First-principles data

| crystal | space group | system | functional | remark | result | experiment |
|---|---|---|---|---|---|---|
| Se | Cmme | - | r2SCAN+D3(BJ)+SOC | - | volume 29.7 Å³/atom | Se (P21/c): volume 30.28 Å³/atom (diffraction) |
| Ru3Ir | P3m1 | -3.6% biaxial strain in the (0001) plane | DFT (r2SCAN) | - | volume 13.0 Å³/atom | - |
| cubic CrCu7 | No. 225 | - | hybrid DFT (HSE06) | - | elastic constant C44 78.01 GPa; largest spin moment on one atom 3.889 μB; Poisson's ratio (Hill average) 0.317; longitudinal speed of sound in a polycrystal 4.700 km/s; transverse speed of sound in a polycrystal 2.434 km/s; elastic Debye temperature 348.8 K | - |
| tetragonal Ag9Cu | No. 83 | - | EAM (force field) | without LO-TO splitting | highest zone-center phonon frequency 179 cm-1 | - |
| tetragonal FePd4Ni4 | No. 139 | +1.5% biaxial strain in the (110) plane | DFT (r2SCAN) | - | strain normal to the (110) plane -1.922 % | - |
| tetragonal NbCr4Mo5 | No. 123 | - | DFT (r2SCAN) | - | density 9.139 g/cm³; mean distance to the nearest neighbour 2.623 Å; lattice constant a 3.045 Å; lattice constant c 15.29 Å; mean distance from the Cr site to its 8 nearest neighbours 2.616 Å | - |
| tetragonal CdSn2Se2Te | No. 139 | - | OFR2 | - | formation energy -0.39 eV/atom | - |
| triclinic In2PbS5 | No. 1 | on the lattice of In2SnS5 | DFT (r2SCAN) | - | hole mass (harmonic mean over directions) 0.699 m_e | - |
| trigonal HfNbSnS6 | No. 163 | - | r2SCAN+D3(BJ) | - | density 4.880 g/cm³; mean distance to the nearest neighbour 2.498 Å; lattice constant a 6.293 Å; lattice constant c 11.56 Å | - |
| triclinic PSeSN3Cl2 | No. 2 | on the lattice of VSeSN3Cl2 | hybrid DFT (HSE06) | - | calculated band gap 0.96 eV | - |
| tetragonal CaPb2S3 | No. 139 | - | SevenNet-l3i5 (machine-learned potential) | - | formation energy -1.07 eV/atom | - |
| CaN6 | Fddd | -1.2% biaxial strain in the (100) plane | hybrid DFT (HSE06) | - | calculated smallest direct gap 4.718 eV; energy relative to the unstrained cell 1.249 meV/atom; mean in-plane stress, positive in tension -0.930 GPa | - |
| Cu4Ge2TeSSe4 | Cm | -3% biaxial strain in the (010) plane | hybrid DFT (HSE06) | - | volume 21.4 Å³/atom | - |
| cubic HgSe2 | No. 225 | - | DFT (r2SCAN) | - | volume 25.6 Å³/atom | - |
| C6H6N2O2Te | P-1 | at 1 GPa | r2SCAN+D3(BJ) | - | longest distance from C to its first shell of neighbours 1.461 Å; change in volume -6.886 % | - |
| tetragonal CrCu2 | No. 139 | - | DFT-PBEsol | - | density 8.066 g/cm³; mean distance to the nearest neighbour 2.511 Å; lattice constant a 3.046 Å; lattice constant c 7.947 Å; mean distance from the Cu site to its 10 nearest neighbours 2.549 Å | - |
| Cu3PO4 | P-43m | - | PBEsol+D3(BJ) | - | volume 10.9 Å³/atom | - |
| BaPdSn2 | Cmcm | - | vdW-DF-cx | - | density of states within about 0.2 eV of the Fermi level 0.550 states/eV per atom | - |
| tetragonal Ca2HfO4 | No. 139 | - | hybrid DFT (HSE06) | - | mean electron effective mass 0.43 m_e | - |
| orthorhombic SiCl2F3I | No. 64 | at 0.5 GPa | HSE06+D3(BJ) | - | calculated band gap 3.48 eV | - |
| hexagonal vanadium ditelluride | No. 186 | at 1 GPa | DFT (LDA) | doubtful | net magnetic moment 0.00 μB/atom | - |
| trigonal H8TiP2F6 | No. 164 | - | rev-vdW-DF2 | - | volume 10.8 Å³/atom | - |
| tetragonal MoNi2Ga | No. 123 | - | MACE-MPA-0 (machine-learned potential) | - | elastic constant C44 119.8 GPa; Poisson's ratio (Hill average) 0.345; longitudinal speed of sound in a polycrystal 5.765 km/s; transverse speed of sound in a polycrystal 2.806 km/s; elastic Debye temperature 402.0 K | - |
| C22H14N2 | P21/c | - | DFT (LDA) | - | volume 8.5 Å³/atom | volume 9.59 Å³/atom (293 K, diffraction) |